{"compound": "rock-salt ZnO", "system": "(001) in-plane biaxial strain of +3%", "method": "PET-OMAD-S (machine-learned potential)", "average volume per atom [Å³ per atom]": 10.0, "measured": "unstrained ZnO (P63mc): volume 11.90 Å³/atom (293 K, diffraction)"}
{"compound": "cubic double perovskite MoFeBa₂O₆", "method": "r2SCAN meta-GGA", "calculated lowest unoccupied minus highest occupied band energy on the Brillouin-zone sampling grid (can exceed the band gap, 0 if smaller than 0.1 eV) [eV]": 0.00}
{"compound": "tetragonal TiO₂", "space_group": "P4₂/mnm, #136", "system": "in the unit cell of SnO₂", "method": "GW (G0W0@PBE)", "calculated band gap [eV]": 2.52, "measured": "unstrained TiO2 (rutile, P42/mnm): band gap 3.0 eV"}
{"compound": "Mn3Co3Pt2", "space_group": "P4mm", "method": "rVV10", "remark": "not the ground state", "electronic density of states near the Fermi level (within about 0.2 eV) [states/eV per atom]": 1.165, "spin polarization near the Fermi level [%]": -28.26, "largest local magnetic moment (spin contribution) [Bohr magnetons]": 3.362}
{"compound": "HfZrTi2O8", "space_group": "P2", "method": "DFT-LDA", "remark": "doubtful: it includes the strain energy of another functional's geometry", "formation energy per atom [eV atom⁻¹]": -3.63}
{"compound": "hexagonal Ge₃Hf₃N₈", "space_group": "P6̄, #174", "system": "(0001) in-plane biaxial strain of -2%", "method": "DFT (PBEsol)", "effective mass of electrons [m0]": 0.31}
{"compound": "HfMoTi2O8", "space_group": "Cmm2", "method": "SCAN", "largest local magnetic moment (spin contribution) [Bohr magnetons]": 1.463}
{"compound": "orthorhombic SnCu₂Ag", "space_group": "Pmn2₁, #31", "system": "(001) in-plane biaxial strain of -0.5%", "method": "DFT-LDA", "electronic density of states near the Fermi level (within about 0.2 eV) [states/eV per atom]": 0.287}
{"compound": "TiVGe2", "space_group": "Cmmm", "system": "on the lattice of TiNbGe2", "method": "DFT (PBEsol)", "average nearest-neighbor distance [Å]": 2.594, "mean bond length between the V site and its 12 nearest neighbours [Å]": 2.837}
{"compound": "Ti6CN5", "space_group": "C2/m", "system": "-1% biaxial strain in the (100) plane", "method": "r2SCAN meta-GGA", "electronic density of states near the Fermi level (within about 0.4 eV) [states/eV per atom]": 0.349, "strain-induced change in total energy [meV/atom]": 3.843, "average in-plane stress (tensile positive) [GPa]": -6.219}
{"compound": "hexagonal Pt₂Si", "space_group": "P6̄2m, #189", "system": "+3.6% uniaxial deformation along [0001], cell otherwise fixed", "method": "r2SCAN meta-GGA", "electronic density of states near the Fermi level (within about 0.2 eV) [states/eV per atom]": 0.209, "uniaxial tensile stress (negative in compression) [GPa]": 7.993}
{"compound": "orthorhombic AuLiS", "space_group": "Fddd, #70", "system": "(100) in-plane biaxial strain of +1%", "method": "DFT (PBE)", "strain-induced change in total energy [meV/atom]": 0.551, "average in-plane stress (tensile positive) [GPa]": 0.535}